Simulation summary

Within r²SCAN, Hf₂N [No. 136] is found to have a formation energy of -1.35 eV per atom.
Ga₂Mg₂N₄Sr [No. 8] (pH: 7) was studied in a Pourbaix diagram (r2SCAN, with tabulated energies of ions and oxides), where its thermodynamic driving force for aqueous decomposition at pH 7 and a potential of 1.23 V equals 3.12 eV per atom, its proportion of atoms other than O and H forming aqueous or gaseous species at 1.23 V and pH 7 equals 78 % and its volume of oxygen-bearing solid decomposition products relative to the original volume at 1.23 V and pH 7 equals 0.5.